First-principles data

compound, symmetry, system, measured, theory, result
Nb4Hf2C5, #5, -, -, PBE, lattice parameter along the a axis 5.578 angstrom; cell parameter along the b axis 9.564 angstrom; cell length c 5.569 angstrom
SnZrS4, #74, "point defect P_S (next to 1 Sn and 2 Zr), site fraction 1/16", -, LDA, lattice parameter along the a axis 7.097 angstrom; cell parameter along the b axis 7.040 angstrom; cell length c 10.58 angstrom; mean distance between the dopant and its 3 nearest neighbours 2.662 angstrom; change in cell volume per atom -0.810 %
TiZrN, #65, "point defect O_N (next to 4 Ti and 2 Zr), site fraction 1/8", -, PBE, lattice parameter along the a axis 7.033 angstrom; cell parameter along the b axis 7.681 angstrom; cell length c 3.174 angstrom; mean distance between the dopant and its 6 nearest neighbours 2.174 angstrom; change in cell volume per atom -0.001 %
skutterudite CoSb3, -, "point defect Ni_Co, 25% Ni-doped", -, PBE, lattice parameter along the a axis 9.147 angstrom; mean distance between the dopant and its 6 nearest neighbours 2.579 angstrom; change in cell volume per atom 1.201 %
Ir3Co8Ni3, P3m1, "Fe substituting for Co (site 2 of 8), 12.5% Fe", -, PBE, lattice parameter along the a axis 2.606 angstrom; mean distance between the dopant and its 12 nearest neighbours 2.564 angstrom; change in cell volume per atom 0.555 %
2H-SnS2, -, -, "a = 3.639, c = 5.868 Å (berndtite C6), density 4.3 g/cm³", PBE+D3(BJ), lattice parameter along the a axis 3.668 angstrom; cell length c 5.785 angstrom; crystallographic density Dx 4.503 g/cm³; average nearest-neighbour interatomic distance 2.583 angstrom; avg. interlayer spacing 5.785 angstrom
GeSi11, #156, -, -, LDA, lattice parameter along the a axis 3.818 angstrom; cell length c 18.94 angstrom
Mn2CsP2, #139, "point defect Cu_Mn, 10% Cu-doped", -, PBE, lattice parameter along the a axis 3.813 angstrom; cell length c 14.79 angstrom; mean distance between the dopant and its 4 nearest neighbours 2.362 angstrom; change in cell volume per atom -0.244 %
PdBi, #194, "point defect Sb_Bi, 25% Sb-doped", -, r2SCAN, lattice parameter along the a axis 4.225 angstrom; cell length c 5.741 angstrom; mean distance between the dopant and its 6 nearest neighbours 2.800 angstrom; change in cell volume per atom -2.217 %
NbO, #221, -, a = 4.203 Å, r2SCAN, lattice parameter along the a axis 4.217 angstrom
SnSi5C6, #156, "point defect B_C (site 6 of 6), site fraction 1/24", -, PBEsol, lattice parameter along the a axis 3.154 angstrom; cell length c 15.68 angstrom; mean distance between the dopant and its 4 nearest neighbours 2.048 angstrom; change in cell volume per atom 0.429 %
AlGaN2, #156, "point defect Zn_Al, 25% Zn-doped", -, PBEsol, lattice parameter along the a axis 3.159 angstrom; cell length c 5.132 angstrom; mean distance between the dopant and its 4 nearest neighbours 1.997 angstrom; change in cell volume per atom 1.572 %
CaFCl, #59, "ε_biaxial = +1.2%, strain plane (100)", -, PBE, lattice parameter along the a axis 3.878 angstrom; cell parameter along the b axis 3.952 angstrom; cell length c 7.042 angstrom
InN, -, "point defect C_N, 12.5% C-doped", -, r2SCAN, lattice parameter along the a axis 3.555 angstrom; cell length c 5.778 angstrom; mean distance between the dopant and its 4 nearest neighbours 2.183 angstrom; change in cell volume per atom 1.134 %
Ga3In2PAs4, #160, -, -, r2SCAN, lattice parameter along the a axis 4.103 angstrom; cell length c 50.37 angstrom; crystallographic density Dx 5.219 g/cm³; average nearest-neighbour interatomic distance 2.461 angstrom; minimum nearest-neighbour distance 2.358 angstrom
MgO, -, "(001) film, about 10 Å thick", -, PBEsol, lattice parameter along the a axis 2.983 angstrom; average nearest-neighbour interatomic distance 2.102 angstrom; thickness excluding van der Waals radii 8.491 angstrom
Ti3Sr2BaO9, #164, "vanadium substitutional on Ti (site 2 of 2), site fraction 1/6", -, PBEsol, lattice parameter along the a axis 5.524 angstrom; cell length c 6.763 angstrom; mean distance between the dopant and its 6 nearest neighbours 1.913 angstrom; change in cell volume per atom -0.985 %
rock-salt TiC, #225, -, "a = 4.328 Å (rock-salt (B1), diffraction database reference), density 4.93 g/cm³ (face-centred cubic, 298 K)", PBEsol, lattice parameter along the a axis 4.293 angstrom; crystallographic density Dx 5.026 g/cm³; average nearest-neighbour interatomic distance 2.147 angstrom; mean interatomic distance between titanium and its 6 nearest neighbouring atoms 2.147 angstrom
MoSeTe, P-6m2, -, -, rev-vdW-DF2, lattice parameter along the a axis 3.416 angstrom; cell length c 13.56 angstrom
Sn2SSe3, -, 2D sheet, -, PBEsol, lattice parameter along the a axis 3.765 angstrom; cell parameter along the b axis 6.515 angstrom; average nearest-neighbour interatomic distance 2.647 angstrom; thickness excluding van der Waals radii 3.208 angstrom; mean interatomic distance between tin and its 6 nearest neighbouring atoms 2.675 angstrom
AlInPAs, #156, "point defect Si_As, site fraction 1/9", -, PBE, lattice parameter along the a axis 4.090 angstrom; cell length c 6.844 angstrom; mean distance between the dopant and its 4 nearest neighbours 2.513 angstrom; change in cell volume per atom -0.344 %
HfSiC2, #156, "point defect P_C (next to 1 Hf and 3 Si), site fraction 1/18", -, r2SCAN, lattice parameter along the a axis 3.386 angstrom; cell length c 5.436 angstrom; mean distance between the dopant and its 4 nearest neighbours 2.418 angstrom; change in cell volume per atom 2.966 %
Ga4InAlP4As2, #8, "point defect Se_P (next to 1 Al and 3 Ga), site fraction 1/12", -, PBEsol, lattice parameter along the a axis 6.871 angstrom; cell parameter along the b axis 11.89 angstrom; cell length c 6.851 angstrom; mean distance between the dopant and its 4 nearest neighbours 2.558 angstrom; change in cell volume per atom 1.165 %
ZnMgO2, #65, "+1.6% biaxial strain in the (001) plane, {001} in the parent tetragonal cell", -, PBE, lattice parameter along the a axis 7.994 angstrom; cell parameter along the b axis 8.017 angstrom; cell length c 3.253 angstrom
Hg2Mg, #139, -, "a = 3.838, c = 8.799 Å (MoSi2 type)", PBEsol, lattice parameter along the a axis 3.807 angstrom; cell length c 8.760 angstrom; crystallographic density Dx 11.13 g/cm³; average nearest-neighbour interatomic distance 2.920 angstrom; minimum nearest-neighbour distance 2.920 angstrom
Cd2SSe, #160, (0001) biaxial strain ε = +0.5% (a {111} plane of the underlying cubic structure), -, PBEsol, lattice parameter along the a axis 4.233 angstrom; cell length c 20.58 angstrom
Pb2SeTe, #166, -, -, PBEsol, lattice parameter along the a axis 4.436 angstrom; cell length c 21.84 angstrom
Ru3OsB8, #38, "point defect Fe_Ru (site 2 of 2), site fraction 1/9", -, LDA, lattice parameter along the a axis 4.592 angstrom; cell parameter along the b axis 5.653 angstrom; cell length c 7.979 angstrom; mean distance between the dopant and its 8 nearest neighbours 2.110 angstrom; change in cell volume per atom -1.156 %
GeS, #160, "point defect Bi_Ge, -3% biaxial strain in the (0001) plane, 1/16 doping", -, PBE, lattice parameter along the a axis 3.684 angstrom; cell length c 10.90 angstrom; mean distance between the dopant and its 3 nearest neighbours 2.792 angstrom; change in cell volume per atom 2.680 %
rock-salt SrS, -, -, "a = 6.024 Å (rock-salt (B1)), density 3.7 g/cm³ (NaCl type)", PBEsol, lattice parameter along the a axis 5.976 angstrom; crystallographic density Dx 3.724 g/cm³; average nearest-neighbour interatomic distance 2.988 angstrom; minimum nearest-neighbour distance 2.988 angstrom
InAl3La2, #25, "point defect Hg_Al (next to 3 Al), site fraction 1/12", -, PBEsol, lattice parameter along the a axis 3.816 angstrom; cell parameter along the b axis 4.710 angstrom; cell length c 8.172 angstrom; mean distance between the dopant and its 3 nearest neighbours 2.709 angstrom; change in cell volume per atom 0.655 %
Sn2Pb3S4Se, #8, "point defect Bi_Sn (next to 3 S and 3 Se), site fraction 1/6", -, PBE, lattice parameter along the a axis 7.313 angstrom; cell parameter along the b axis 4.183 angstrom; cell length c 17.75 angstrom; mean distance between the dopant and its 6 nearest neighbours 2.935 angstrom; change in cell volume per atom 0.167 %